Computed values

Calculations on Cd (space group R-3m) with r2SCAN meta-GGA yield an average volume per atom of 22 Å^3/atom. When Cd (P63/mmc) is measured, the volume is 21.59 Å³/atom (diffraction). Calculations on NaNiTiF6 (space group P321) with PBE+U yield an average volume per atom of 12 Å^3/atom. Calculations on Bi8Te9 (space group R-3m) with GFN1-xTB (tight binding) yield an average volume per atom of 31 Å^3/atom. In experiments on it, the volume is 34.02 Å³/atom (diffraction). With PET-OMat-S (machine-learned potential), we obtain for SrAgOF (space group P4/nmm) (at 4 gigapascals) an average volume per atom of 15 Å^3/atom.